cesium strontium cadmium chloride (Cs₂SrCdCl₆) (Fm3̄m)
functional: r²SCAN0
theoretical widest gap near the Fermi level: 6.828 eV
theoretical gap between filled and empty levels: 6.828 eV

gallium aluminum arsenide (GaAl₂As₃) (Pm), neutral Al_As center (site 6 of 6), 24-site supercell
functional: optB88-vdW
remark: doubtful
theoretical widest gap near the Fermi level: 0.217 eV

calcium aluminum phosphide (Ca₃Al₂P₄) (C2/c), Ga_Al center, site fraction 1/8
functional: r2SCAN meta-GGA
theoretical widest gap near the Fermi level: 1.544 eV
theoretical gap between filled and empty levels: 1.544 eV

thortveitite-type scandium pyrogermanate, Ag_Sc center, dopant: Ag, 25%
functional: SCAN+rVV10
theoretical widest gap near the Fermi level: 2.873 eV
theoretical gap between filled and empty levels: 0.455 eV

MnHfF6 (Fm-3m), neutral F vacancy, 32-atom cell
functional: HSE12
theoretical widest gap near the Fermi level: 3.183 eV
theoretical gap between filled and empty levels: 2.184 eV
net spin moment of the cell: 19 μB
largest spin moment on one atom: 4.491 μB

BaZnO2 (Cmcm)
functional: HISS
theoretical widest gap near the Fermi level: 4.733 eV
theoretical gap between filled and empty levels: 4.733 eV

ZrRu₂Sn intermetallic (P4/mmm)
functional: PBE0
theoretical widest gap near the Fermi level: 0.471 eV
theoretical gap between filled and empty levels: 0.471 eV

kesterite-type CZTS, Ta_Zn center, site fraction 1/5
functional: r²SCAN+SOC
theoretical widest gap near the Fermi level: 0.298 eV
theoretical gap between filled and empty levels: 0.000 eV

Al4PAsSb2 (Amm2), Cd substituting for Al (next to 2 As and 2 Sb), 1 in 24
functional: DFT (PBEsol)
theoretical widest gap near the Fermi level: 0.399 eV
theoretical gap between filled and empty levels: 0.000 eV

monoclinic lanthanum niobate
functional: r²SCAN+rVV10
theoretical widest gap near the Fermi level: 4.220 eV
theoretical gap between filled and empty levels: 4.220 eV
lab value: band gap = 4.35 eV (monoclinic fergusonite, powder, UV-vis diffuse reflectance)

CdHg₂Se₂Te (Cm)
functional: HSE06 hybrid DFT
theoretical widest gap near the Fermi level: 0.429 eV
theoretical gap between filled and empty levels: 0.429 eV

In3Al2AsSb4 (C2), neutral Al interstitial, 30-atom cell
functional: HSE06 hybrid DFT
theoretical widest gap near the Fermi level: 0.721 eV
theoretical gap between filled and empty levels: 0.000 eV